First-principles data

| Formula | Space group | Case | expt. | Functional | Remark | Maximum zone-center phonon frequency (no LO-TO splitting) [cm⁻¹] |
|---|---|---|---|---|---|---|
| TaTiSi2 | Cmmm | - | - | PET-MAD-S 1.6 (machine-learned potential) | without LO-TO splitting | 389 |
| GeSi3 | P2/m | +2.4% biaxial strain in the (001) plane | Si0.75Ge0.25 (diamond-type random alloy, Fd-3m): highest zone-centre phonon 502 cm⁻¹ (film, 300 K, Raman scattering) | DFT (PBE) | without LO-TO splitting | 473 |
| MnCd2ZnO4 | P3m1 | - | - | PET-OMat-S (machine-learned potential) | without LO-TO splitting | 516 |
| ordered Ta0.5Nb0.5Si2 | P2 | - | - | MACE-MPA-0 (machine-learned potential) | without LO-TO splitting | 396 |
| YPtSn2 | P4/mmm | - | - | MACE-MPA-0 (machine-learned potential) | without LO-TO splitting | 183 |
| InGaAlN3 | P3m1 | - | - | PET-OMat-S (machine-learned potential) | without LO-TO splitting | 772 |
| CaMgAsBr | Pmm2 | lattice parameters set to CaMgAsI values | - | DFT (PBE) | without LO-TO splitting | 320 |
| Pb3HfTi2O9 | P4/mmm | - | - | SevenNet-l3i5 (machine-learned potential) | without LO-TO splitting | 702 |
| TaMo2 | P-3m1 | - | - | DFT (PBEsol) | without LO-TO splitting | 232 |
| PbHfO2S | P4/mmm | at 9 GPa | - | DFT (PBEsol) | without LO-TO splitting | 532 |
| GaInAsBi | P3m1 | - | - | MACE-MPA-0 (machine-learned potential) | without LO-TO splitting | 209 |
| MgCu3O4 | Amm2 | - | - | PET-OMat-S (machine-learned potential) | without LO-TO splitting | 597 |